Calculated properties

- Cu2In2TeS3 in C2: GW (G0W0@r²SCAN) theoretical least direct gap 0.90 eV, theoretical band gap with spin-orbit coupling 0.89 eV, theoretical least direct gap with spin-orbit coupling 0.89 eV
- kesterite ZnCu2GeS4 in I-4: GW (G0W0@r²SCAN) theoretical least direct gap 1.86 eV, theoretical band gap with spin-orbit coupling 1.85 eV, theoretical least direct gap with spin-orbit coupling 1.85 eV; vs measured: band gap = 1.85 eV (kesterite, direct), band gap = 2.25 eV (single crystal, spectroscopic ellipsometry at room temperature)
- monoclinic V2HfLi3Se6 in C2/m: hybrid DFT (HSE06) theoretical least direct gap 1.20 eV, theoretical band gap with spin-orbit coupling 1.17 eV
- triclinic Ru2Sr3O9 in P-1: hybrid DFT (HSE06) theoretical least direct gap 1.60 eV
- monoclinic Rb8I3Cl4 in C2/m: hybrid DFT (HSE06) theoretical least direct gap 0.75 eV, theoretical band gap with spin-orbit coupling 0.52 eV
- rutile TiO2 in P42/mnm, with r2SCAN cell and atomic positions: G0W0@PBE theoretical least direct gap 3.26 eV; vs measured: smallest direct gap = 3.2 eV (rutile)
- trigonal IrInLaO6 in P-31c: DFT (r2SCAN) theoretical least direct gap 0.84 eV, theoretical band gap with spin-orbit coupling 0.61 eV
- tetragonal Co2La2O3Se2 in I4/mmm: hybrid DFT (HSE06) theoretical least direct gap 3.36 eV